Computed values

Within LDA, a Cu2Sn3(0001) slab (space group P63/mmc) (t_film = 18.8 Å) is found to have a WF of 4.5 eV. Within r2SCAN, a thin (10-10)-oriented layer of La2Pd6Al (slab thickness of about 10 Å, indexed in the ordered cell, La atoms nearest the surface replaced with Y) is found to have a WF of 3.6 eV. Within r2SCAN, a tetragonal iron disilicide(101) slab (t_film = 9.5 Å) is found to have a WF of 4.6 eV. In experiments on FeSi2 (Cmce), the work function is 4.7 eV (film, ultraviolet photoelectron spectroscopy). Within r2SCAN, the (100) surface of MoRh2Co (space group I4/mmm) (3.8 Å film) is found to have a WF of 4.8 eV. The (100) surface of NdRh2B2C (space group I4/mmm) (5.7 Å film) was studied in vdW-DF2, where its WF equals 4.5 eV. Within WC, a trinickel aluminide(100) slab (space group Pmmn) (t_film = 4.0 Å) is found to have a WF of 4.8 eV. Within HSE06, a V5Sb4(110) slab (space group I4/m) (t_film = 6.9 Å) is found to have a WF of 4.5 eV. A thin (110)-oriented layer of Fe2Ge (approximately 11 Å thick, with Mn on the outermost Fe sites) was studied in PBEsol, where its WF equals 4.7 eV. Within MS-PBEl, a CePdAl3(100) slab (space group I4mm) (t_film = 8.5 Å) is found to have a WF of 3.9 eV. A thin (110)-oriented layer of La2Sc (approximately 10 Å thick, with Ag on the outermost La sites) was studied in r2SCAN, where its WF equals 3.5 eV. Within optB88-vdW, a VMoC(11-20) slab (space group P3m1) (t_film = 7.4 Å) is found to have a WF of 3.8 eV. Within HSE06, an YFe2GeP(100) slab (space group I4mm) (t_film = 5.8 Å) (remark: doubtful) is found to have a WF of 3.9 eV. Within LDA, an ordered Mg0.5Zn0.5Zr2(110) slab (space group P4/mmm) (t_film = 6.6 Å) is found to have a WF of 3.3 eV. Within r2SCAN, a diiron phosphide(001) slab (space group Pnma) (t_film = 12.9 Å) (remark: doubtful) is found to have a WF of 4.4 eV. a La5GaSe4(100) slab (space group I4/m) (t_film = 14.4 Å) was studied in r²SCAN+D4, where its WF equals 2.4 eV. Within PBEsol, a HfV2WN2(110) slab (space group P4mm) (t_film = 6.5 Å) is found to have a WF of 3.9 eV.